Computed values

formula; space group; method; remark; result; experiment
magnesium tin fluoride MgSnF4; C2; hybrid DFT (HSE06); -; "calculated smallest direct gap 4.49 eV; calculated band gap including spin-orbit coupling 4.42 eV"; -
Y(SeO3)F; P21/c; hybrid DFT (HSE06); -; "calculated smallest direct gap 5.97 eV; calculated band gap including spin-orbit coupling 5.79 eV"; -
KBePO4; Pna2_1; DFT (r2SCAN); -; calculated smallest direct gap 6.07 eV; -
Zn3TeS2; I-4m2; hybrid DFT (HSE06); -; "calculated smallest direct gap 2.23 eV; calculated band gap including spin-orbit coupling 2.00 eV"; -
alpha-PbO2-type SnO2; Pbcn; hybrid DFT (HSE06); -; "calculated smallest direct gap 3.22 eV; ρ_calc 7.07 g/cm^3"; "SnO2 (Pbcn): band gap 3.74 eV (film, optical transmission); SnO2 (tetragonal, P42/mnm): density 6.9 g/cm³"
ordered ZnTe0.75Se0.25; P-43m; DFT (r2SCAN); -; calculated smallest direct gap 1.57 eV; -
CdAu2GeTeSe3; Cm; hybrid DFT (HSE06); -; calculated smallest direct gap 0.44 eV; -
Nd2O2S; P-3m1; hybrid DFT (HSE06); 4f levels left out; "calculated smallest direct gap 4.48 eV; calculated band gap including spin-orbit coupling 3.85 eV"; optical gap 4.28 eV (at an unstated temperature)
Ag2CdSiTe2Se2; C2; HSE06+D3; -; "calculated smallest direct gap 1.44 eV; calculated band gap including spin-orbit coupling 1.28 eV; ρ_calc 5.90 g/cm^3; formation energy ΔEcp relative to the most competing phases 65 meV/atom"; -
Sc7TaMo12O48; P1; hybrid DFT (HSE06); -; calculated smallest direct gap 0.44 eV; -
In2GeS; I-42d; HSE06+D3; -; "calculated smallest direct gap 0.81 eV; calculated band gap including spin-orbit coupling 0.79 eV; ρ_calc 5.19 g/cm^3; formation energy ΔEcp relative to the most competing phases 74 meV/atom"; -
TeSe; P3_121; hybrid DFT (HSE06); -; "calculated smallest direct gap 1.09 eV; calculated band gap including spin-orbit coupling 0.86 eV"; Se0.5Te0.5 (alloy, P3121): optical gap 0.75 eV (approximate, nominal composition, optical absorption)